First-principles data

When BiLuO₄ in P2₁/c (under uniaxial strain of +1% in the [001] direction) is calculated with PBE0, the computed minimum direct band gap is 3.145 eV. When Sn₂In₆Ag₂AuCu₅ in Fmm2 (under biaxial strain of +2.4% in the (010) plane, other dimensions fixed) is calculated with PBEsol, the half-trace of the in-plane stress tensor (compression negative) is 3.765 GPa. When MnZrGe in P6̄2m is calculated with mBEEF, the total magnetic moment per atom is 0.90 μB/atom. When Co2PdSe4 in P1 (P1 order) is calculated with SOGGA (remark: doubtful: it includes the strain energy of another functional's geometry), the formation energy is -0.30 eV atom⁻¹. We ran PBEsol on BiPb₂SbTe₅ in P1 and found that its volume is 34.2 Å³ per atom. When PtMnS₄ in C2/m is calculated with r2SCAN+rVV10, the bulk modulus K is 41 GPa. We ran HSE06 on ZnInI₃ in C2/m and found that its computed minimum direct band gap is 3.381 eV and its 50th-percentile optical transition energy is 5.922 eV. We ran r2SCAN on NiPd₄Co₅ in P3m1 (under uniaxial strain of -1% in the [11̄00] direction) and found that its total magnetic moment per atom is 1.16 μB/atom. We ran PBEsol on CrAsS₂ in C2/m (remark: doubtful: it relaxed to a cell whose proportions differ from the given one's by over 8%) and found that its total magnetic moment per atom is 0.00 μB/atom. When ZnNi₃Y₂Ge₄ in P4̄m2 (under an applied pressure of 4 GPa) is calculated with PBEsol, the volume is 15.5 Å³ per atom. When In₃PtPd₂Ti₃ in P6̄2m (under uniaxial strain of +3.6% in the [0001] direction) is calculated with HSE06 (remark: doubtful), the volume is 17.9 Å³ per atom. We ran HLE16 on CdHg7S5Se3 in P3m1 and found that its mh* (harmonic average over directions) is 0.199 m_e. In the lab, unstrained HfN (Fm-3m) shows a band gap of 0 eV (a metal, no gap). When rock-salt HfN in Fm3̄m (under uniaxial strain of +1.2% in the [111] direction) is calculated with revTPSS, the computed E_gap is 0.00 eV. We ran optB88-vdW on HgCdS₂ in Cm (remark: doubtful: it includes the strain energy of another functional's geometry) and found that its energy relative to the Pna21 ordering is -0.313 meV per atom. When LiCuZnHfS4 in P222 is calculated with HSE06, the computed E_gap is 2.48 eV. We ran HSE06 on GaBAs₂ in R3m (lattice fixed to that of InBAs₂) and found that its computed E_gap is 0.68 eV. When Ga₄NP₂Sb in Pm is calculated with PET-MAD-S 1.6 (machine-learned potential), the bulk modulus K is 78 GPa. As measured, unstrained MnSi (B20, P213) has a saturation moment per atom of 0.2 μB (spontaneous moment per Mn; helimagnetic in zero field). When B20 MnSi (ε = +1.5% along [001], all other strain components zero) is calculated with r2SCAN, the total magnetic moment per atom is 1.04 μB/atom. When MoS₃ in Pnma (+1.2% equibiaxial strain in (001)) is calculated with rev-vdW-DF2, the conduction-band effective mass is 1.16 m_e. When Co₈InGeAl₆ in Fmmm is calculated with PBEsol, the average DOS within approximately ±0.4 eV of the Fermi level is 0.578 states/eV per atom, the spin polarisation of the electronic states near the Fermi level is 13.53 % and the maximum local spin moment is 0.312 μ_B. When TiNb2AlC2 in P63/mmc is calculated with HISS, the softest optical mode frequency at q = 0 (negative if unstable) is 80.09 cm⁻¹. We ran mBEEF on Sc₄AgLi₃Se₈ in P3̄m1 and found that its volume is 21.1 Å³ per atom. When Hf₇Mg₂O₁₆ in R3̄ is calculated with r2SCAN, the volume is 11.7 Å³ per atom. When tetragonal scheelite BiVO4 in I41/a (-0.8% biaxial strain in the (001) plane) is calculated with SevenNet-l3i5 (machine-learned potential), the strain energy is 1.019 meV per atom and the half-trace of the in-plane stress tensor (compression negative) is -1.566 GPa. We ran r2SCAN+rVV10 on MnN2Se2 in P-3m1 and found that its volume is 21.4 Å³ per atom. We ran SOGGA on SnW2S8 in P-3m1 (remark: doubtful: it includes the strain energy of another functional's geometry) and found that its formation energy is -0.02 eV atom⁻¹. We ran HSE06 on Mg2MnCdSeTe3 in Pm (on the lattice of Mg2CdHgSeTe3) and found that its conduction-band effective mass is 0.17 m_e. We ran PBEsol on Sn₃Ag₂Au₄ in C2/m (remark: without LO-TO splitting) and found that its highest Γ-point phonon frequency is 162 cm⁻¹. We ran BEEF-vdW on Ni₂P in I4/mcm and found that its average DOS within approximately ±0.2 eV of the Fermi level is 0.721 states/eV per atom. When GaPt₂PdSc₄ in R3̄m is calculated with r2SCAN, the formation energy is -1.08 eV atom⁻¹. We ran HSE12s on FeHf₂N in P6₃/mmc and found that its total magnetic moment per atom is 0.35 μB/atom. We ran SG4 on Zn₃MgSSe₃ in P3m1 and found that its G_Hill is 22.30 GPa, its isotropic Young's modulus in the Voigt–Reuss–Hill (VRH) scheme is 59.82 GPa, its single-crystal elastic constant C11 is 95.45 GPa, its single-crystal elastic constant C12 is 49.02 GPa and its single-crystal elastic constant C13 is 40.29 GPa.